Ca3Pt4Ge4 (space group Immm) was studied in r²SCAN, where its reflectivity at 450 nm equals 49 %, its reflectivity at 550 nm equals 53 %, its reflectivity at 633 nm equals 52 % and its reflectivity at 650 nm equals 52 %. Sr3ErRhO6 (space group R-3c, no. 167) was studied in r²SCAN (remark: 4f levels left out), where its slope of E_g versus pressure equals 15.3 meV/GPa, its calculated slope of E_g versus the natural logarithm of volume equals -1.82 eV, its calculated dE_g^dir/d ln V equals -2.10 eV and its bulk modulus under hydrostatic loading equals 119 GPa. Within r²SCAN, La2ScAg3Sn4 (space group P-4m2, no. 115) is found to have a lanthanum electric field gradient (V_zz) of 4.38 ×10²¹ V/m², an EFG asymmetry parameter η at the La site of 0.82, an absolute value of eQV_zz/h at the lanthanum nucleus of 21.8 MHz, a frequency of the uppermost La NQR line of 4.33 MHz, a scandium electric field gradient (V_zz) of -1.23 ×10²¹ V/m² and an EFG asymmetry parameter η at the Sc site of 0.00. Within r²SCAN, CoCuZnGa (space group P4mm, no. 99) is found to have an ε″ (interband, 3 eV) of 13 and an ε″ (interband, 5 eV) of 10. Within HSE, Na2CeCoF8 (space group P2/m, no. 10) is found to have a maximum absolute local magnetic moment on Co (atomic-sphere integration) of 2.64 μ_B. Within r2SCAN+rVV10, Se3S2 (space group Cc) is found to have a shear modulus of elasticity of 3.0 GPa, a Young's modulus (Y) of 7.8 GPa, a transverse contraction ratio of 0.32, a volumetric mass density of 3.08 g/cm^3, a bulk modulus under hydrostatic loading of 5.2 GPa and a universal anisotropy factor A_U of 4.3. Within r2SCAN+U, ZnNiCrO4 (space group Imma, no. 74) is found to have a magnetization M of 0.57 μ_B/atom. K2P3 (space group Fmmm) was studied in r2SCAN+rVV10, where its formation energy per atom equals -0.56 eV/atom. Within r²SCAN, Ti6Ni7Al16 (space group Fm-3m) is found to have a titanium electric field gradient (V_zz) of 1.85 ×10²¹ V/m², an EFG asymmetry parameter η at the Ti site of 0.00, an absolute value of eQV_zz/h at the titanium nucleus of 11.0 MHz and a frequency of the uppermost Ti NQR line of 2.36 MHz. CePt2Sn (space group P63/mmc, no. 194) was studied in r²SCAN, where its worst-axis resistivity scaling figure of merit ρ_0 × λ equals 39.4 ×10⁻¹⁶ Ω m². Within r²SCAN, RbHTeOF4 (space group C2/c, no. 15) is found to have a 5p orbital population per Te atom (occupied states) of 1.6, a centroid of the occupied Te 5p PDOS (E_VBM = 0) of -4.29 eV, a 2p orbital population per O atom (occupied states) of 5.0, a centroid of the occupied O 2p PDOS (E_VBM = 0) of -2.67 eV, a 2p orbital population per F atom (occupied states) of 5.6 and a centroid of the occupied F 2p PDOS (E_VBM = 0) of -2.90 eV. SrPb2GeTe4 (space group P2/m) was studied in r2SCAN+rVV10, where its formation energy relative to the convex hull equals 73 meV/atom, its cohesive energy per atom equals 3.48 eV/atom, its volumetric mass density equals 6.80 g/cm^3 and its formation energy per atom including spin-orbit coupling equals -0.649 eV/atom. Bi2Se3 (space group C2/m) was studied in r2SCAN+rVV10, where its m_e* at 6° from a equals 0.13 m0, its electron effective mass along b equals 0.20 m0 and its effective mass of electrons at an angle of 6° to the normal of the ab plane equals 0.70 m0. In experiments on Bi2Se3 (R-3m), the electron mass is 0.15 m_e (single crystal, in the basal plane, magneto-optical transmission and Shubnikov-de Haas). Na2TlLaCl6 (space group R3) was studied in r2SCAN+rVV10 shifted to the HSE06 gap, where its direct absorption onset at α = 1 μm⁻¹ equals 5.49 eV, its calculated absorption threshold measured from the band-gap energy equals 0.03 eV, its direct absorption onset at α = 10 μm⁻¹ equals 6.14 eV, its direct absorption coefficient at 589 nm equals 0.00 per μm and its maximum theoretical PV efficiency for a 0.5-micrometer-thick absorber (direct absorption only) equals 0.0 %. RbCdSb (space group P63/mmc, no. 194) was studied in r²SCAN, where its r2SCAN gap without SOC equals 0.50 eV. Within r2SCAN+rVV10, K3Y2UTe6 (space group C2/m, no. 12) is found to have a U local moment of 2.81 μ_B. Within r²SCAN, La2Ni4CuP3 (space group P-4m2, no. 115) is found to have a 400–700 nm absorption cross section per volume of a sphere in water in the small-particle limit of 17 μm²/μm³ and a 700–1350 nm absorption cross section per volume of a sphere in water in the small-particle limit of 6.8 μm²/μm³. antimony trifluoride (space group Ama2, no. 40) was studied in HSE, where its calculated minimum vertical gap between the valence and conduction bands equals 6.35 eV, its calculated band gap with SOC equals 5.80 eV and its calculated spin-orbit-corrected direct band-gap energy equals 6.02 eV. When it is measured, the optical gap is 4.3 eV (UV-vis-NIR absorption edge). Within r2SCAN+rVV10, BeS (space group P-3m1) is found to have a formation energy per atom of -1.10 eV/atom. Experimentally, BeS (zincblende, F-43m) has a formation enthalpy of -56 kcal/mol (298.15 K, solution calorimetry). Within r²SCAN, SrMg4Ni (space group Pmma) is found to have a strontium 4d density of states at the Fermi energy per eV per strontium atom of 0.96 and a nickel 3d density of states at the Fermi energy per eV per nickel atom of 0.49. Within r²SCAN, VCrB2 (space group Amm2, no. 38) is found to have an ε″ (interband, 0.5 eV) of 50, an ε″ (interband, 0.75 eV) of 37, an ε″ (interband, 1 eV) of 33, an ε″ (interband, 1.25 eV) of 31, an ε″ (interband, 1.5 eV) of 30 and an ε″ (interband, 2 eV) of 20. YbSb2S4 (space group Pnma, no. 62) was studied in r²SCAN, where its magnetization M equals 0.00 μ_B/atom. KHo2CuSe4 (space group Cmcm, no. 63) was studied in r2SCAN+rVV10, where its centroid of the occupied Se 4p PDOS (E_VBM = 0) equals -2.85 eV. Within r²SCAN, HfTi2Mn (space group Immm, no. 71) (remark: metallic, and in good metals electrons carry most of the heat) is found to have a K/G of 1.91, a longitudinal sound velocity of 5.36 km s⁻¹, a transverse sound velocity of 2.98 km s⁻¹, an average acoustic velocity of 3.31 km s⁻¹, a Θ_D of 388 K and a minimum lattice thermal conductivity of 0.97 W/(m·K). K2In2Te3 (space group C2/m) was studied in r2SCAN+rVV10, where its formation energy relative to the convex hull equals 0.0 meV/atom, its cohesive energy per atom equals 2.97 eV/atom, its volumetric mass density equals 4.40 g/cm^3 and its formation energy per atom including spin-orbit coupling equals -0.878 eV/atom. Within r2SCAN+rVV10, BaCuSe2 (space group P4/nmm, no. 129) is found to have a real dielectric function ε_1(633 nm) of 2.1 and an imaginary permittivity ε″ at 633 nm of 2.0. Within r2SCAN+rVV10, RbNaRhCl6 (space group P312) is found to have a formation energy per atom of -1.36 eV/atom. Tl2CdSnS4 (space group I-42m, no. 121) was studied in HSE, where its calculated band-gap energy equals 1.44 eV. Within r²SCAN, Cu2PdTe2Se (space group C2/m, no. 12) is found to have an ω_p of 2.40 eV, an RMS Fermi velocity of 4.33 ×10⁵ m/s, a figure of merit ρ_0λ of 38.6 ×10⁻¹⁶ Ω m², a min. plasma freq. of 1.02 eV, a Drude plasma energy (maximum over directions) of 3.50 eV and a resistivity–mean free path product along the best axis of 18.5 ×10⁻¹⁶ Ω m². Within HSE, 2Ha-tantalum diselenide is found to have a maximum absolute local magnetic moment on Ta (atomic-sphere integration) of 0.45 μ_B. InVSbO6 (space group C2/c) was studied in r2SCAN+U, where its μ_0M equals 0.11 T. Within r²SCAN, La3Ag2 (space group P4/mmm) is found to have a 5d orbital population per La atom (occupied states) of 2.3, an occupied La 5d band centre relative to E_F of -1.32 eV, a 4f orbital population per La atom (occupied states) of 0.1, an occupied La 4f band centre relative to E_F of -1.14 eV, a 4d orbital population per Ag atom (occupied states) of 9.7 and an occupied Ag 4d band centre relative to E_F of -5.04 eV.